Simulation summary

Formula  Symmetry  System  Functional  Remark  Total magnetic moment per atom [μB/atom]  observed
cubic CaVO3  Pm-3m  on the lattice of SrVO3  PBEsol  doubtful: the k-mesh, or the interpolation on it, may be too coarse  0.06  -
FeS₆F₂  P-1  ferromagnetic (001) planes stacked antiferromagnetically  rev-vdW-DF2  -  0.00  -
Fe6Pd5Ni  Immm  -  mBEEF  -  1.75  -
La4VP2Se  P2/m  -  PBEsol+SOC  not the ground state  0.48  -
MnZnCr3AlSe8  R3m  -  HSE06  -  1.00  -
Zr₄CrMn₃  P4/mmm  -  r²SCAN  -  1.12  -
CeIr₃B  Pm-3m  -2.4% biaxial strain parallel to (001), zero out-of-plane strain  r²SCAN  -  0.04  -
CoAgPtNiAl4  Pmmm  -  r²SCAN  -  0.15  -
V₂FeC₂  Cmc2₁  -  LDA  -  0.19  -
nickelous carbonate (NiCO₃)  R-3c  [1-100] axis strained uniaxially by -1%  SCAN  not the ground state  0.40  -
rock-salt neptunium mononitride  -  -  MS-PBEl  -  1.42  saturation moment per atom = 0.7 μB (NaCl type, extrapolated to 0 K)
Cs₂MoF₆  P-3m1  -  HSE12s  -  0.22  -
CrNbO3  R-3  -  LDA  -  0.49  -
Fe₂CoNi  P4/mmm  biaxially strained by -4.5% in the (110) plane  LDA  -  1.92  -
Ni₈Ga  I4/mmm  -  r²SCAN  -  0.47  -
Rb₂MnI₆  Fm-3m  -  HSE06  -  0.34  -
U₃Si₂B₂  I4/mmm  -  r²SCAN  -  0.42  -
VSn₄S₄Se₆  P3m1  -  HSE06  -  0.07  -
Li₃NpS₄  Fmmm  -  LDA  -  0.25  -
FeCoSn  P6₃/mmc  -  WC  -  1.00  saturation moment per atom = 0.98 μB (polycrystal, 5 K, SQUID magnetometry)
FePdNi₂N  P4/mmm  -  r²SCAN  -  0.86  -
CsCl-type uranium monoantimonide  -  -  WC  -  1.38  -
ScNb₃Co₈  R3m  in the unit cell of ScZr₃Co₈  r²SCAN  -  0.95  -
ZrVS₃Se  Pm  -  rVV10  -  0.17  -
UPTe  P4/nmm  -  HSE06  doubtful: it relaxed to a cell whose proportions differ from the given one's by over 8%  0.69  UPTe (I4/mmm): saturation moment per atom = 0.4567 μB (5 K, spontaneous moment from easy-axis magnetisation)
ordered Ta₀.₇₅Nb₀.₂₅FeCoGa  P-43m  under 4 GPa  BEEF-vdW  -  0.25  -
LiFeBr₂I₂  C2  biaxially strained by +0.75% in the (001) plane  vdW-DF2  -  0.00  -
MnIr₃  I4/mmm  spiral order, spins rotating in 120° steps  HSE06  -  0.00  -
NbCoNiAl  F-43m  -1.5% biaxial strain parallel to (001), zero out-of-plane strain  PBEsol  -  0.16  -
gamma-dinickel orthosilicate  -  -  LDA  -  0.57  -
PbMnWO6  P312  spins 90° spiral  AM05  -  0.00  -
Cr2Al  P-3m1  spins up-up-down  LDA  -  0.00  -